First-principles data

Within r2SCAN, SrTiSn<sub>3</sub> in P6<sub>3</sub>/mmc, No. 194 is found to have an electric field gradient (EFG) V<sub>zz</sub> at strontium nuclei of 0.40 ×10²¹ V/m², an electric field gradient asymmetry η at the strontium nucleus of 0.01, an absolute value of eQV_zz/h at the strontium nucleus of 2.92 MHz, a highest Sr NQR frequency of 0.486 MHz, an electric field gradient (EFG) V<sub>zz</sub> at titanium nuclei of -2.70 ×10²¹ V/m² and an electric field gradient asymmetry η at the titanium nucleus of 0.02.

Within r2SCAN, TaV<sub>2</sub>Sn in P4/mmm, No. 123 is found to have an electric field gradient (EFG) V<sub>zz</sub> at tantalum nuclei of 21.9 ×10²¹ V/m², an electric field gradient asymmetry η at the tantalum nucleus of 0.00, an absolute value of eQV_zz/h at the tantalum nucleus of 1681 MHz, a highest Ta NQR frequency of 360 MHz, an electric field gradient (EFG) V<sub>zz</sub> at vanadium nuclei of -3.65 ×10²¹ V/m² and an electric field gradient asymmetry η at the vanadium nucleus of 0.00.

Within r2SCAN+rVV10, LiInAl2Cl8 in P-3m1 is found to have an electric field gradient (EFG) V<sub>zz</sub> at lithium nuclei of 0.037 ×10²¹ V/m², an electric field gradient asymmetry η at the lithium nucleus of 0.00, an absolute value of eQV_zz/h at the lithium nucleus of 0.036 MHz, a highest Li NQR frequency of 0.018 MHz, an electric field gradient (EFG) V<sub>zz</sub> at indium nuclei of -3.52 ×10²¹ V/m² and an electric field gradient asymmetry η at the indium nucleus of 0.00.

Within r2SCAN, Ca<sub>3</sub>AgIn in Cmcm, No. 63 is found to have an electric field gradient (EFG) V<sub>zz</sub> at silver nuclei of 1.81 ×10²¹ V/m², an electric field gradient asymmetry η at the silver nucleus of 0.11, an electric field gradient (EFG) V<sub>zz</sub> at indium nuclei of -0.49 ×10²¹ V/m², an electric field gradient asymmetry η at the indium nucleus of 0.39, an absolute value of eQV_zz/h at the indium nucleus of 9.09 MHz and a highest In NQR frequency of 1.50 MHz.

Within r2SCAN+rVV10, K<sub>3</sub>TlPa<sub>2</sub>Te<sub>6</sub> in C2/m, No. 12 is found to have an electric field gradient (EFG) V<sub>zz</sub> at thallium nuclei of 9.53 ×10²¹ V/m² and an electric field gradient asymmetry η at the thallium nucleus of 0.27.

Within r2SCAN+rVV10, K<sub>2</sub>MgTe<sub>2</sub> in Ibam, No. 72 is found to have an electric field gradient (EFG) V<sub>zz</sub> at potassium nuclei of -0.91 ×10²¹ V/m², an electric field gradient asymmetry η at the potassium nucleus of 0.10, an absolute value of eQV_zz/h at the potassium nucleus of 1.33 MHz, a highest K NQR frequency of 0.665 MHz, an electric field gradient (EFG) V<sub>zz</sub> at magnesium nuclei of -0.29 ×10²¹ V/m² and an electric field gradient asymmetry η at the magnesium nucleus of 0.16.

As measured, Ti (P63/mmc) has a quadrupole coupling of 9.25 MHz (for Ti, for ⁴⁹Ti, at room temperature, by nuclear magnetic resonance, on a powder). Ti in Fmmm was studied in r2SCAN, where its electric field gradient (EFG) V<sub>zz</sub> at titanium nuclei equals -2.99 ×10²¹ V/m², its electric field gradient asymmetry η at the titanium nucleus equals 0.61, its absolute value of eQV_zz/h at the titanium nucleus equals 17.8 MHz and its highest Ti NQR frequency equals 3.67 MHz.

AgZr2F11 in Ibam was studied in r2SCAN, where its electric field gradient (EFG) V<sub>zz</sub> at silver nuclei equals -26.0 ×10²¹ V/m², its electric field gradient asymmetry η at the silver nucleus equals 0.06, its electric field gradient (EFG) V<sub>zz</sub> at zirconium nuclei equals -5.92 ×10²¹ V/m², its electric field gradient asymmetry η at the zirconium nucleus equals 0.83, its absolute value of eQV_zz/h at the zirconium nucleus equals 25.2 MHz and its highest Zr NQR frequency equals 6.85 MHz.

LaMnGe3 in P63/mmc was studied in r2SCAN, where its electric field gradient (EFG) V<sub>zz</sub> at lanthanum nuclei equals 1.70 ×10²¹ V/m², its electric field gradient asymmetry η at the lanthanum nucleus equals 0.00, its absolute value of eQV_zz/h at the lanthanum nucleus equals 8.48 MHz, its highest La NQR frequency equals 1.82 MHz, its electric field gradient (EFG) V<sub>zz</sub> at manganese nuclei equals -1.46 ×10²¹ V/m² and its electric field gradient asymmetry η at the manganese nucleus equals 0.00.

NbV<sub>3</sub>Cr<sub>4</sub> in P4/mmm, No. 123 was studied in r2SCAN, where its electric field gradient (EFG) V<sub>zz</sub> at niobium nuclei equals -2.02 ×10²¹ V/m², its electric field gradient asymmetry η at the niobium nucleus equals 0.00, its absolute value of eQV_zz/h at the niobium nucleus equals 15.6 MHz, its highest Nb NQR frequency equals 2.61 MHz, its electric field gradient (EFG) V<sub>zz</sub> at chromium nuclei equals -0.70 ×10²¹ V/m² and its electric field gradient asymmetry η at the chromium nucleus equals 0.31.

CaLaY<sub>2</sub>S<sub>4</sub> in P2/m, No. 10 was studied in r2SCAN, where its electric field gradient (EFG) V<sub>zz</sub> at calcium nuclei equals -0.28 ×10²¹ V/m², its electric field gradient asymmetry η at the calcium nucleus equals 0.17, its absolute value of eQV_zz/h at the calcium nucleus equals 0.277 MHz, its highest Ca NQR frequency equals 0.059 MHz, its electric field gradient (EFG) V<sub>zz</sub> at lanthanum nuclei equals -1.56 ×10²¹ V/m² and its electric field gradient asymmetry η at the lanthanum nucleus equals 0.44.

Within r2SCAN, AlP<sub>3</sub>O<sub>9</sub> in Cc, No. 9 is found to have an electric field gradient (EFG) V<sub>zz</sub> at aluminum nuclei of 0.63 ×10²¹ V/m², an electric field gradient asymmetry η at the aluminum nucleus of 0.35, an absolute value of eQV_zz/h at the aluminum nucleus of 2.24 MHz and a highest Al NQR frequency of 0.658 MHz.

La<sub>2</sub>NiAl in R3m, No. 160 was studied in r2SCAN, where its electric field gradient (EFG) V<sub>zz</sub> at nickel nuclei equals 4.66 ×10²¹ V/m², its electric field gradient asymmetry η at the nickel nucleus equals 0.00, its absolute value of eQV_zz/h at the nickel nucleus equals 18.2 MHz, its highest Ni NQR frequency equals 9.12 MHz, its electric field gradient (EFG) V<sub>zz</sub> at aluminum nuclei equals 2.65 ×10²¹ V/m² and its electric field gradient asymmetry η at the aluminum nucleus equals 0.00.

AgScO<sub>2</sub> in P6<sub>3</sub>/mmc, No. 194 was studied in r2SCAN, where its electric field gradient (EFG) V<sub>zz</sub> at silver nuclei equals -19.3 ×10²¹ V/m², its electric field gradient asymmetry η at the silver nucleus equals 0.00, its electric field gradient (EFG) V<sub>zz</sub> at scandium nuclei equals 3.74 ×10²¹ V/m², its electric field gradient asymmetry η at the scandium nucleus equals 0.00, its absolute value of eQV_zz/h at the scandium nucleus equals 19.9 MHz and its highest Sc NQR frequency equals 4.26 MHz.

Within r2SCAN+rVV10, Na<sub>3</sub>Sr<sub>3</sub>Bi<sub>2</sub>Sb in P-62m, No. 189 is found to have an electric field gradient (EFG) V<sub>zz</sub> at sodium nuclei of 0.35 ×10²¹ V/m², an electric field gradient asymmetry η at the sodium nucleus of 0.96, an absolute value of eQV_zz/h at the sodium nucleus of 0.870 MHz, a highest Na NQR frequency of 0.498 MHz, an electric field gradient (EFG) V<sub>zz</sub> at strontium nuclei of 3.97 ×10²¹ V/m² and an electric field gradient asymmetry η at the strontium nucleus of 0.12.

LiFe(SeO<sub>3</sub>)<sub>2</sub> in I-42d, No. 122 was studied in r2SCAN+U, where its electric field gradient (EFG) V<sub>zz</sub> at selenium nuclei equals -34.8 ×10²¹ V/m² and its electric field gradient asymmetry η at the selenium nucleus equals 0.09.

Within r2SCAN+rVV10, C<sub>12</sub>H<sub>10</sub>CoN<sub>6</sub>O<sub>6</sub> in P2<sub>1</sub>/c, No. 14 is found to have an electric field gradient (EFG) V<sub>zz</sub> at cobalt nuclei of 12.4 ×10²¹ V/m², an electric field gradient asymmetry η at the cobalt nucleus of 0.64, an absolute value of eQV_zz/h at the cobalt nucleus of 126 MHz and a highest Co NQR frequency of 25.8 MHz.

Sr<sub>2</sub>Ir<sub>2</sub>Cu in Immm, No. 71 was studied in r2SCAN, where its electric field gradient (EFG) V<sub>zz</sub> at strontium nuclei equals -7.78 ×10²¹ V/m², its electric field gradient asymmetry η at the strontium nucleus equals 0.89, its absolute value of eQV_zz/h at the strontium nucleus equals 57.4 MHz, its highest Sr NQR frequency equals 8.92 MHz, its electric field gradient (EFG) V<sub>zz</sub> at copper nuclei equals -5.33 ×10²¹ V/m² and its electric field gradient asymmetry η at the copper nucleus equals 0.56.

K<sub>2</sub>BaHgF<sub>6</sub> in P2<sub>1</sub>/c, No. 14 was studied in r2SCAN, where its electric field gradient (EFG) V<sub>zz</sub> at potassium nuclei equals 1.85 ×10²¹ V/m², its electric field gradient asymmetry η at the potassium nucleus equals 0.94, its absolute value of eQV_zz/h at the potassium nucleus equals 2.69 MHz, its highest K NQR frequency equals 1.53 MHz, its electric field gradient (EFG) V<sub>zz</sub> at barium nuclei equals 5.18 ×10²¹ V/m² and its electric field gradient asymmetry η at the barium nucleus equals 0.18.

Sr<sub>2</sub>S in P4/nmm, No. 129 was studied in r2SCAN+rVV10, where its electric field gradient (EFG) V<sub>zz</sub> at sulfur nuclei equals -0.38 ×10²¹ V/m², its electric field gradient asymmetry η at the sulfur nucleus equals 0.00, its absolute value of eQV_zz/h at the sulfur nucleus equals 0.641 MHz and its highest S NQR frequency equals 0.321 MHz.

Within r2SCAN+rVV10, LiTlSnTe<sub>2</sub> in C2/m, No. 12 is found to have an electric field gradient (EFG) V<sub>zz</sub> at lithium nuclei of 0.035 ×10²¹ V/m², an electric field gradient asymmetry η at the lithium nucleus of 0.41, an absolute value of eQV_zz/h at the lithium nucleus of 0.034 MHz, a highest Li NQR frequency of 0.017 MHz, an electric field gradient (EFG) V<sub>zz</sub> at thallium nuclei of 6.80 ×10²¹ V/m² and an electric field gradient asymmetry η at the thallium nucleus of 0.83.

Within r2SCAN+U, Li2MnF6 in P-3m1 is found to have an electric field gradient (EFG) V<sub>zz</sub> at lithium nuclei of -0.071 ×10²¹ V/m², an electric field gradient asymmetry η at the lithium nucleus of 0.45, an absolute value of eQV_zz/h at the lithium nucleus of 0.068 MHz and a highest Li NQR frequency of 0.035 MHz.

Within r2SCAN, ThCr2Si2-type KNi2Se2 in I4/mmm is found to have an electric field gradient (EFG) V<sub>zz</sub> at potassium nuclei of -0.91 ×10²¹ V/m², an electric field gradient asymmetry η at the potassium nucleus of 0.00, an absolute value of eQV_zz/h at the potassium nucleus of 1.33 MHz, a highest K NQR frequency of 0.667 MHz, an electric field gradient (EFG) V<sub>zz</sub> at nickel nuclei of -2.85 ×10²¹ V/m² and an electric field gradient asymmetry η at the nickel nucleus of 0.00.

La4CBi2 in I4/mmm was studied in r2SCAN+rVV10, where its electric field gradient (EFG) V<sub>zz</sub> at carbon nuclei equals 0.60 ×10²¹ V/m², its electric field gradient asymmetry η at the carbon nucleus equals 0.00, its electric field gradient (EFG) V<sub>zz</sub> at bismuth nuclei equals -19.0 ×10²¹ V/m², its electric field gradient asymmetry η at the bismuth nucleus equals 0.00, its absolute value of eQV_zz/h at the bismuth nucleus equals 193 MHz and its highest Bi NQR frequency equals 32.2 MHz.